Calculated properties

Within DFT (PBEsol), In4GaAl3As8 [No. 119] is found to have a computed smallest valence-to-conduction band gap at the same k-point of 0.362 eV.

Within PET-OMat-S (machine-learned potential), CuAgSb [P4/nmm] is found to have a GH of 23.29 GPa, a polycrystalline Young's modulus (Hill) of 63.90 GPa, an elastic modulus C11 of 100.2 GPa, an elastic modulus C12 of 68.63 GPa, an elastic modulus C13 of 70.66 GPa and an elastic modulus C33 of 135.4 GPa.

Measurements on CuInS2 (I-42d) find a bulk modulus of 75 GPa. Within DFT (PBEsol), CuAu-ordered CuInS2 [P-4m2] is found to have a bulk modulus B0 of 76 GPa.

Rb2KAu3Bi2 [R-3m] (at 3 GPa) was studied in HSE12s (remark: without LO-TO splitting), where its maximum zone-center phonon frequency (no LO-TO splitting) equals 168 cm⁻¹.

Al5N2SbP2 [No. 8] was studied in WC, where its ΔHf equals -0.69 eV/atom.

V2GaC [No. 166] was studied in r2SCAN meta-GGA, where its ΔHf equals -0.54 eV/atom.

Within PET-OMat-S (machine-learned potential), Ag2PbTe3 [No. 44] (remark: without LO-TO splitting) is found to have a maximum zone-center phonon frequency (no LO-TO splitting) of 135 cm⁻¹.

Within r2SCAN meta-GGA, Hf4AuSiC2 [P-6m2] is found to have an electronic DOS in a window of about ±0.2 eV centered on the Fermi energy of 0.446 states/eV per atom.

Within HSE06+D3, Ca2AsPS6 [No. 146] (-0.5% (0001) biaxial strain) (remark: without LO-TO splitting) is found to have a maximum zone-center phonon frequency (no LO-TO splitting) of 588 cm⁻¹.

GaHBr [No. 12] was studied in PET-OMat-S (machine-learned potential), where its mean atomic volume equals 31.1 A^3/atom.

As measured, PdSi (Pnma) has a volume of 14.51 Å³/atom (diffraction). Within DFT (PBEsol), PdSi [No. 198] is found to have a mean atomic volume of 14.0 A^3/atom.

La2Co4Sb3As [Amm2] was studied in r2SCAN meta-GGA, where its mean atomic volume equals 19.7 A^3/atom.